Calculated properties

With PBE+D3(BJ), we obtain for AlGa3N4 (Pmm2) a theoretical smallest direct gap of 1.769 eV. Experiment gives AlGa3N4 (alloy, P63mc) a band gap of 3.95 eV (film, 106 nm, 300 K, spectroscopic ellipsometry).
With rev-vdW-DF2, we obtain for MoSeTe (P6₃mc) (4 GPa) a change in volume of -6.929 %.
With GFN1-xTB (tight binding), we obtain for W3MoS8 (Imm2) (-2% uniaxial strain along [100]) a volume of 16.9 Å³ per atom.
With PBEsol, we obtain for ZnHg₃Se₂TeS (Pm) (under biaxial strain of -2% in the (001) plane) a strain normal to the (001) plane of 1.783 %.
With MACE-MPA-0 (machine-learned potential), we obtain for Ga₃P₂Sb (P3m1) an elastic constant C44 of 31.09 GPa, a Poisson's ratio (Hill average) of 0.286, a Vickers hardness (empirical estimate) of 4.860 GPa, a longitudinal speed of sound in a polycrystal of 4.833 km/s, a transverse speed of sound in a polycrystal of 2.644 km/s and an elastic Debye temperature of 305.9 K.
Calculations on Rb₂As₃ (Fmmm) with PBE yield a lattice constant a of 9.323 Å, a lattice constant b of 10.29 Å, a lattice constant c of 15.52 Å, a density of 3.530 g/cm³ and a mean distance to the nearest neighbour of 2.919 Å.
With PBEsol, we obtain for Cu₂AgCo₂ (R3̄m) (under +2.25% shear between [0001] and [11̄00]) a density of states within about 0.2 eV of the Fermi level of 0.557 states/eV per atom, a spin polarisation near the Fermi level of -45.38 %, a largest spin moment on one atom of 1.614 μB, an energy relative to the unstrained cell of 0.842 meV/atom and a shear stress of 0.968 GPa.
With HSE06, we obtain for Bi2O2Se (I4/mmm) a theoretical band gap of 1.00 eV.
With PBEsol, we obtain for AlGa₂N₃ (P3m1) (under biaxial strain of -1.5% in the (0001) plane) a hole mass (harmonic mean over directions) of 0.603 m_e, an energy relative to the unstrained cell of 7.192 meV/atom and a mean in-plane stress, positive in tension of -6.958 GPa.
Calculations on ScAlN2 (P4/mmm) with LDA yield a theoretical smallest direct gap of 0.513 eV.
Calculations on SnRh₂Mn (Fm3̄m) (at the lattice parameters of MnRh₂Ge) with PBE yield a theoretical band gap of 0.00 eV.
Calculations on MoTiNa₂O₆ (P4/mmm) with LAK (remark: doubtful: it includes the strain energy of another functional's geometry) yield a formation energy of -2.53 eV per atom.